Simulation summary

## ordered AlAs₀.₅P₀.₅ in P4̄m2
GW (G0W0@PBE) results
calculated VBM–CBM gap: 1.8 eV

## ordered Ge₀.₇₅Si₀.₂₅O₂ in P2/m, substitutional N impurity at the O site (site 3 of 4), 6.25% N doping
PBE results
total spin magnetic moment of the cell: 1 μ_B

## TaWC (tantalum tungsten carbide) in P3m1, (112̄0) surface, thickness t = 6.1 Å
PBE results
remark: doubtful: it includes the strain energy of another functional's geometry
E_surf: 3.6 J/m2

## H-LaBO₃, (010) surface, thickness t = 10.3 Å
LDA results
VBM depth below vacuum: 6.7 eV

## HfNbGe₄ (hafnium niobium germanide) in F222
PBEsol results
mean density of states in a window of roughly ±0.4 eV centred on E_F: 0.302 states/eV per atom

## CaLa2SnO6 in R-3
PBE results
lattice parameter a: 6.011 Å
cell length c: 14.38 Å

## Ge₄Si₃C in R3m, substitutional Sn impurity at the Si site (site 1 of 3), sublattice concentration 1/12
PBEsol results
lattice parameter a: 3.784 Å
cell length c: 37.44 Å
mean dopant-site bond length (CN = 4): 2.521 Å
relative change in volume per atom: 1.912 %

## AlB2-type NbB2 in P6/mmm
BLYP results
mean density of states in a window of roughly ±0.4 eV centred on E_F: 0.337 states/eV per atom

## GeBiSbTe₄ in R3m, substitutional Se impurity at the Te site (next to 3 Bi), sublattice concentration 1/16
r²SCAN+rVV10 results
lattice parameter a: 4.282 Å
mean dopant-site bond length (CN = 3): 2.870 Å
relative change in volume per atom: -0.980 %

## Ga6PSb5 in P1, neutral Sb vacancy (site 3 of 5), 24-atom cell, from the pure elements
PBE+D3(BJ) results
remark: doubtful: it includes the strain energy of another functional's geometry
formation energy E_f: 1.8 eV

## CSi2 in P3m1, (11-20) surface, 8.0 Å film
PBEsol results
E_vac − E_F: 4.6 eV

## W2C in P-31m, Ti substituting for W, 16.7% Ti
r²SCAN results
lattice parameter a: 5.217 Å
cell length c: 4.767 Å
mean dopant-site bond length (CN = 3): 2.116 Å
relative change in volume per atom: -0.281 %

## Ga6Se3Te2S, neutral Te-on-Se antisite (site 1 of 2) in a sheet, 36-atom cell
PBE0@PBE results
remark: doubtful
VBM depth below vacuum: 6.4 eV

## ordered CdS₀.₅Se₀.₅ in Pmn2₁
r²SCAN results
compression modulus: 56 GPa

## ordered RuGe₀.₅Si₀.₅ in P2₁, (100) surface, thickness t = 14.4 Å
PBE results
E_vac − E_F: 4.6 eV

## ZrO₂ (zirconium oxide), (001) thin film, about 8 Å thick, with hafnium in place of the outermost zirconium
LDA results
calculated VBM–CBM gap: 3.1 eV

## Rh-Pd compound RhPd in P4/mmm
revPBE results
remark: doubtful: it includes the strain energy of another functional's geometry
ΔE_f: 0.2 eV/atom

## 2H-InAs, (101̄0) surface, thickness t = 18.7 Å
PBEsol results
mean nearest-neighbour distance: 2.615 Å
film thickness measured between the outermost atomic centers: 16.70 Å
closest atom–atom distance: 2.550 Å

## Mo-Co compound MoCo₂ in Fd3̄m, substitutional Cu impurity at the Co site, sublattice concentration 1/16
MACE-MPA-0 (machine-learned potential) results
substitutional energy: 0.5 eV

## Ru-Ir compound RuIr₅ in C2/m, (100) surface, thickness t = 8.8 Å
r²SCAN results
mean density of states in a window of roughly ±0.2 eV centred on E_F: 0.819 states/eV per atom

## ordered Ta₀.₅Nb₀.₅N in P3̄m1, neutral missing N atom (next to 3 Nb and 3 Ta), 32-atom supercell
PBEsol results
average outward breathing displacement of the defect's nearest neighbours: -0.014 Å
largest displacement of a host atom: 0.034 Å

## InTe in R3m, sheet, 2 layers
PBE results
calculated VBM–CBM gap: 1.0 eV
observed: InTe (P63/mmc): band gap = 1.8 eV (film, 2 layers, scanning tunnelling spectroscopy)

## ordered Hf₀.₅Ti₀.₅O₂ in P2/c, (001) surface, thickness t = 10.1 Å
HSEsol results
calculated lowest direct bandgap: 3.708 eV

## GeSi₃C₃Sn in Cm, substitutional P impurity at the Si site (next to 4 C), 16.7% P doping
PBEsol results
mean density of states in a window of roughly ±0.4 eV centred on E_F: 0.179 states/eV per atom